First-principles data

- samarium(III) nitride in P63mc, no. 186: DFT-r2SCAN (remark: 4f moments left out) net moment 0.00 μB per atom [experiment: SmN (Fm-3m): net moment 0.0175 μB/atom (roughly, with spin and orbital parts nearly cancelling)]
- Ba2LaGaTeSe4(101) in Ima2, no. 46: DFT-r2SCAN (remark: may be polar) surface energy 0.51 J/m²
- ZnBe2Te3 in Cc, no. 9: DFT-HSE06 complexity factor of the electrons in HSE06 3.8, electron mass in HSE06, in the lightest direction 0.28 mₑ, electron mass in HSE06, in the heaviest direction 1.18 mₑ, least vertical distance from the electrons' band to the next, near its edge, in HSE06 0.27 eV, assured complexity factor of the electrons in HSE06 3.3, assured density-of-states mass of the electrons in HSE06 0.88 mₑ
- ZnSb2 in I41/amd, no. 141: DFT-r2SCAN net moment 0.00 μB per atom